DFT results

Within HSE06+D3, perovskite ScGdO$_{3}$ is found to have a calculated minimum direct band gap of 6.26 eV.

monoclinic WO$_{3}$ in P2$_{1}$/c was studied in PBEsol, where its calculated minimum direct band gap equals 1.31 eV. As measured, WO3 (P21/c) has a smallest direct gap of 3.5 eV (direct optical gap, photoelectrochemical).

tetragonal BiOBr in P4/nmm (on the r2SCAN+rVV10 structure) was studied in PBEsol-1/2, where its calculated minimum direct band gap equals 4.30 eV. When it is measured, the smallest direct gap is 3.0 eV (293 K, optical absorption).

Within r²SCAN+rVV10, marcasite-type RuSb$_{2}$ is found to have a calculated minimum direct band gap of 0.60 eV. As measured, it has a smallest direct gap of 0.79 eV (orthorhombic marcasite-type, single crystal, along c, infrared reflectivity).

Within HISS, spinel Sn$_{3}$N$_{4}$ in Fd$\bar{3}$m (on the r2SCAN structure) is found to have a calculated minimum direct band gap of 2.45 eV. Experimentally, it has a band gap of 1.55 eV (γ, spinel).

Cu$_{4}$KAsS$_{4}$ in P2$_{1}$ (on the r2SCAN structure) was studied in LC-ωPBE, where its calculated minimum direct band gap equals 6.85 eV.

Rb$_{2}$In$_{2}$Te$_{6}$O$_{16}$ in P$\bar{1}$ (on the r2SCAN structure) was studied in HSE06 with spin-orbit coupling, where its calculated minimum direct band gap equals 4.37 eV.

Within G0W0 from PBE, K2AgVS4 in Fddd (on the r2SCAN+rVV10 structure) is found to have a calculated minimum direct band gap of 2.77 eV.

Pb$_{3}$B$_{3}$O$_{10}$N in Pnma (on the r2SCAN structure) was studied in HISS, where its calculated minimum direct band gap equals 5.03 eV.

Ru2Ge3 in P-4c2 was studied in BEEF-vdW, where its calculated minimum direct band gap equals 0.37 eV. In experiments on it, the band gap is 0.34 eV (tetragonal high-temperature phase, high-temperature phase, gap derived from resistivity, resistivity vs temperature).

Within r²SCANh, jeppeite (Ti$_{6}$K$_{2}$O$_{13}$) in C2/m is found to have a calculated minimum direct band gap of 4.29 eV. In experiments on it, the band gap is 3.5 eV (powder).

zinc-blende InAs was studied in r²SCAN+D4, where its calculated minimum direct band gap equals 0.14 eV. Experiment gives InAs (F-43m) a band gap of 0.36 eV (sphalerite, at Γ).

Within HSE06+D3, half-Heusler NiDySb (remark: 4f levels left out) is found to have a calculated minimum direct band gap of 1.64 eV.

alpha-GaAgO$_{2}$ in R$\bar{3}$m was studied in r²SCAN0, where its calculated minimum direct band gap equals 4.64 eV. As measured, GaAgO2 (β, cristobalite structure, Pna21) has a band gap of 2.18 eV.

Zn$_{2}$PN$_{3}$ in Cmc2$_{1}$ (on the r2SCAN structure) was studied in G0W0 from r²SCAN, plus r²SCAN's shift by spin-orbit coupling, where its calculated minimum direct band gap equals 5.23 eV.

tetragonal TiBaO$_{3}$ was studied in BEEF-vdW, where its calculated minimum direct band gap equals 2.42 eV. Measurements on TiBaO3 (P4mm) find a smallest direct gap of 3.13 eV (tetragonal, single crystal, 298 K, from k^2 extrapolation, optical absorption edge).